Crystal & Space group & Case & Method & Calculated minimum direct band gap [eV] & measured \\
\hline
AlIn2GaO6 (aluminum indium gallium oxide) & R3 & biaxially strained by -1.5% in the (0001) plane & PBE+D3(BJ) & 2.347 & - \\
Al1 As1 Ga1 Sb1 & Pmm2 & biaxially strained by -3% in the (001) plane & r2SCAN & 0.653 & - \\
Cu2InAlO4 (copper indium aluminum oxide) & P-3m1 & in the Cu2GaAlO4 lattice & B3LYP & 3.892 & - \\
MgZnSe2 (magnesium zinc selenide) & P3m1 & - & optB88-vdW & 1.751 & - \\
potassium tetrahydroaluminate & I-4m2 & - & PBE & 4.055 & - \\
lithium hexafluorostannate & P-31m & +1% [11-20] uniaxial strain, lateral dimensions fixed & PBE & 5.077 & - \\
MgZnO2 & P3m1 & at 2.5 GPa & GW (G0W0 from PBE) & 3.468 & MgZnO2 (alloy, P63mc): band gap 4.5 eV (film) \\
HfSSe & C2/m & - & GW (G0W0 from PBE) & 1.140 & - \\
Rb2PtF6 & P-3m1 & +2.25% shear strain between [11-20] and [1-100] & PBE0@PBE & 5.507 & - \\
Cd2 S1 Se1 & P3m1 & +3% axial strain in the [0001] direction & GW (G0W0 from LDA) & 1.044 & - \\
cubic lead(II) titanate & Pm-3m & - & TASK & 2.340 & - \\
wurtzite boron monophosphide & - & biaxially strained by +2% in the (0001) plane & GW (G0W0 from PBE) & 3.457 & BP (F-43m): smallest direct gap 4.25 eV (film, photo- and electroreflectance) \\
Sc4GaN5 (scandium gallium nitride) & R-3m & in the Sc4InN5 lattice & LDA & 1.255 & - \\
stannite copper cadmium tin selenide & - & P = 1 GPa & HSE06 & 0.333 & Cu2CdSnSe4 (I-42m) at ambient pressure: band gap 0.98 eV \\
Al1 B1 N2 & R3 & - & HSE06@PBE & 3.450 & - \\
Cl2 Li5 N1 & R-3m & +0.75% axial strain in the [1-100] direction & HSE06 & 3.181 & - \\
sillimanite (Al2SiO5) & Pnma & biaxially strained by -1.5% in the (100) plane & PBE & 5.380 & unstrained Al2SiO5 (Pnma): band gap 9.1 eV (single crystal, XPS valence edge plus core-level electron energy loss onset) \\
Hg1 S3 Se2 Zn4 & R3m & - & HSE06 & 1.936 & - \\
BST 50/50 & Fm-3m & - & LDA & 1.696 & BaSrTi2O6 (alloy, Pm-3m): smallest direct gap 3.96 eV (film, optical transmittance) \\
cubic titanium(IV) oxide & Fm-3m & - & HSE03 & 3.089 & TiO2 (anatase, I41/amd): smallest direct gap 3.5 eV \\
Pb2HfSnO6 (lead hafnium tin oxide) & P4mm & biaxially strained by +1% in the (001) plane & HSE06@PBE & 3.606 & - \\
ZrTi3O8 (zirconium titanium oxide) & Cm & - & PBEsol & 2.941 & - \\
akimotoite (MgSiO3) & R-3 & - & PBE & 6.220 & MgSiO3 (enstatite, Pbca): band gap 8.8 eV (300 K, normal-incidence specular reflectance) \\
InGaN2 & Cm & +1% uniaxial strain along [001], other dimensions held & PBEsol & 0.369 & In0.5Ga0.5N (alloy, wurtzite, P63mc): band gap 1.75 eV (film, 295 K, optical absorption) \\
Mo1 S2 Se2 W1 & P3m1 & biaxially strained by -3% in the (0001) plane & PBE+D3(BJ) & 1.685 & Mo1 S2 Se2 W1 (alloy, P63/mmc): optical gap 1.74 eV (nanostructure, UV-Vis absorbance) \\
ScInAlN3 & I4mm & +2% uniaxial strain along [110], other dimensions held & PW91 & 1.034 & - \\
aluminium arsenide & - & biaxially strained by -4.5% in the (110) plane & PBEsol & 1.772 & unstrained AlAs (zincblende, F-43m): smallest direct gap 2.95 eV (300 K) \\
stishovite (silicon(IV) oxide) & - & -1.2% axial strain in the [110] direction & HSE06@PBE & 7.631 & unstrained SiO2 (P42/mnm): optical gap 8.75 eV (single crystal, 290 K, optical absorption threshold) \\
Cs2AlGaS4 (cesium aluminum gallium sulfide) & C2 & biaxially strained by +1.2% in the (001) plane & LDA & 2.885 & - \\
Ge3 Si1 & R3m & +2.4% [0001]/[11-20] shear strain & PBEsol & 0.274 & - \\
As3 Ga5 In1 P3 & Pm & +1% axial strain in the [001] direction & PBE0@PBE & 2.099 & - \\
As4 Ga5 P1 & I-4 & +1.5% equibiaxial strain in (001), other strain components zero & WC & 0.310 & unstrained GaP0.2As0.8 (alloy, F-43m): band gap 1.65 eV (300 K, direct, electroreflectance) \\